First-principles data

With DFT (r2SCAN), we obtain for Rb$_2$RhO$_2$ (C2/m) an energy of formation of -1.06 eV per atom.
Calculations on Ti3Ta6C7Br2 (P3m1) with DFT (r2SCAN) yield an energy of formation of -0.89 eV per atom.
Calculations on rock-salt InN (Fm$\bar{3}$m) with DFT (r2SCAN) yield an energy of formation of 0.07 eV per atom. Experiment gives InN (P63mc) a formation enthalpy of -0.0911 eV/atom (298 K).
With DFT-PBE, we obtain for perovskite LiNiH$_3$ an energy of formation of -0.25 eV per atom.
With DFT (r2SCAN), we obtain for La2Cu2In (P4/mbm) an energy of formation of -0.37 eV per atom.
With DFT (r2SCAN), we obtain for Na3CuTe2 (Ibam) an energy of formation of -0.79 eV per atom.
Calculations on CuSbS2 (Pnma) with DFT-PBE yield an energy of formation of -0.22 eV per atom. In the lab, CuSbS2 (Pnma) shows a formation enthalpy of -126.9 kJ/mol (powder, 298 K, EMF with a Cu+ solid electrolyte).
Calculations on Sc2FeCo3 (R-3m) with DFT-PBE yield an energy of formation of -0.35 eV per atom.
With DFT (r2SCAN), we obtain for TiTa2WN4 (P-6m2) an energy of formation of -1.16 eV per atom.
With r²SCAN+rVV10, we obtain for Cs$_2$HgCl$_4$ (Ama2) an energy of formation of -1.71 eV per atom.
Calculations on CaTaF7 (Imma) with DFT (r2SCAN) yield an energy of formation of -3.71 eV per atom.
Calculations on Cs2HgMnCl6 (Fm-3m) with r²SCAN+rVV10 yield an energy of formation of -1.76 eV per atom.
With r²SCANh, we obtain for BaBeGe$_2$S$_6$ (P1) an energy of formation of -1.05 eV per atom.
Calculations on Hf7Os4Ir5Sn4 (R3m) with DFT-PBE yield an energy of formation of -0.61 eV per atom.
Calculations on AcOBr (P4/nmm) with hybrid DFT (HSE06) yield an energy of formation of -3.16 eV per atom.
Calculations on ilmenite NiTiO$_3$ (R$\bar{3}$) with DFT-PBE yield an energy of formation of -2.07 eV per atom. In experiments on it, the formation enthalpy is -1202 kJ/mol, or -2.492 eV/atom (298 K, Kubaschewski's thermochemical tables).
With r²SCAN+rVV10, we obtain for KAlAs$_2$S$_5$ (C2) an energy of formation of -0.75 eV per atom.
Calculations on TiRh$_3$ (Pm$\bar{3}$m) with DFT (r2SCAN) yield an energy of formation of -0.67 eV per atom.
With DFT (r2SCAN), we obtain for K$_2$PtS$_2$ (Immm) an energy of formation of -1.12 eV per atom.
With r²SCAN+rVV10, we obtain for TaMoSe$_4$ (P$\bar{6}$m2) an energy of formation of -0.83 eV per atom.
With DFT (r2SCAN), we obtain for NaCuFe2S4 (P-1) an energy of formation of -0.67 eV per atom.
Calculations on TaWS (P4/nmm) with r²SCAN+rVV10 yield an energy of formation of -0.23 eV per atom.
Calculations on Cs$_2$NiAuO$_4$ (Amm2) with r²SCAN+U yield an energy of formation of -1.10 eV per atom.
Calculations on La$_3$Y$_2$NiPb$_3$ (P6$_3$/mcm) with DFT-PBE yield an energy of formation of -0.53 eV per atom.